Crystal & Symmetry & System & Functional & Remark & Result & measured \\
\hline
Sc2InN3 & P-3m1 & neutral Sc vacancy (site 1 of 2), 36-atom cell & GGA-PBE & - & mean radial displacement of the defect's first coordination shell (positive outward) 0.164 Å; maximum host-atom displacement Δr$_{max}$ 0.177 Å & - \\
Ru-Co-Al compound RuCoAl$_{2}$ & P4/mmm & (110) surface, t$_{film}$ = 4.1 Å & r²SCAN & - & density of states within about 0.2 eV of the Fermi energy 0.554 states/eV per atom; DOS spin polarization near E$_{F}$ 13.85 %; maximum spin magnetic moment on a single atom 1.485 μB & - \\
cobalt palladium silicide Co$_{3}$PdSi$_{4}$ & R3 & Ga at the Co position, 1 in every 12 substituted & r²SCAN & - & density of states within about 0.4 eV of the Fermi energy 0.361 states/eV per atom & - \\
tin germanide SnGe$_{3}$ & R3m & As at the Ge position (next to 1 Ge and 3 Sn), 1 in every 21 substituted & PET-MAD-S 1.6 (machine-learned potential) & - & substitution energy -0.05 eV & - \\
RhCo & C2/m & (001) surface, 15.8 Å film & r²SCAN & - & density of states within about 0.2 eV of the Fermi energy 0.948 states/eV per atom; DOS spin polarization near E$_{F}$ -51.22 %; maximum spin magnetic moment on a single atom 2.201 μB & - \\
Ta-W-Co compound Ta$_{2}$WCo$_{9}$ & R-3m & (0001) surface, t$_{film}$ = 6.1 Å & MACE-MPA-0 (machine-learned potential) & - & surface energy per unit area 2.59 J m-2 & - \\
HfSnS$_{2}$Se$_{2}$ & Pm & - & PBE+D3(BJ) & - & heat of formation -0.93 eV/atom & - \\
hafnium tin sulfide HfSnS$_{4}$ & Imma & - & HSE06@PBE & - & calculated band gap E$_{g}$ 1.19 eV & - \\
Ta2AsP & Imm2 & - & SevenNet-l3i5 (machine-learned potential) & - & min. optical phonon freq. at Γ (imag. as negative) 102.9 1/cm & - \\
Mg$_{2}$Si (magnesium silicide) & Fm-3m & - & SCAN & doubtful: it includes the strain energy of another functional's geometry & heat of formation -0.19 eV/atom & formation enthalpy -67 kJ/mol \\
Ga$_{3}$Al$_{3}$N$_{5}$P & P3m1 & S at the N position (site 3 of 5), 1 in every 15 substituted & GGA-PBEsol & - & density of states within about 0.4 eV of the Fermi energy 0.136 states/eV per atom & - \\
orthorhombic magnesium silicon nitride (010) surface & Pna2$_{1}$ & t$_{film}$ = 12.9 Å & GGA-PBEsol & - & surface energy per unit area 2.13 J m-2 & - \\
Mg$_{2}$SnSiN$_{4}$ (100) surface & I-4 & t$_{film}$ = 11.8 Å & HSE06@PBE & - & electron affinity 5.16 eV & - \\
FeB-type hafnium monosilicide & - & - & GGA-PBE & - & density of states within about 0.2 eV of the Fermi energy 0.220 states/eV per atom & - \\
Ag-Mg compound AgMg$_{3}$ & P6$_{3}$/mmc & (0001) surface, t$_{film}$ = 12.2 Å & GGA-PBE & doubtful: it includes the strain energy of another functional's geometry & surface energy per unit area 0.66 J m-2 & - \\
lonsdaleite germanium & - & - & GGA-PBEsol & - & volume 22.9 Å³/atom & Ge (Fd-3m): volume 22.63 Å³/atom (diffraction) \\
copper indium aluminum oxide Cu$_{3}$In$_{2}$AlO$_{6}$ & C2/m & (100) surface, t$_{film}$ = 10.1 Å & RPBE & - & calculated band gap E$_{g}$ 0.38 eV & - \\
SrBiSbO6 & P312 & - & PBEsol+D3(BJ) & - & elastic-constant Debye temperature T$_{D}$ 335.8 K & - \\
Hf$_{3}$S$_{5}$Te & - & atomically thin sheet & PBE0@PBE & - & electron affinity 4.23 eV & - \\
rock-salt hafnium nitride & Fm-3m & O at the N position, 1 in every 16 substituted & GGA-PBE & - & cell length a 4.548 Å; mean distance between the dopant and its 6 nearest neighbours 2.374 Å; relative variation of the volume per atom 0.258 % & - \\
GeSb$_{2}$Se$_{2}$Te$_{2}$ & R3m & neutral missing Se atom (next to 3 Ge and 3 Sb), 28-atom cell, chemical potentials of the pure elements & rev-vdW-DF2 & - & energy of formation 1.87 eV & - \\
Zn4SeS3 & Cm & - & GGA-PBEsol & - & average distance from Se to its 4 nearest neighbors 2.412 Å; average distance from S to its 4 nearest neighbors 2.332 Å & - \\
vanadium molybdenum carbide VMoC & Cm & Nb at the vanadium position, biaxial ε$_{∥}$ = +1% on (11-20), 12.5% Nb & GGA-PBE & - & density of states within about 0.4 eV of the Fermi energy 0.505 states/eV per atom & - \\
Na2LiN3O6 & Imm2 & - & GGA-PBEsol & doubtful: it includes the strain energy of another functional's geometry & heat of formation -0.95 eV/atom & - \\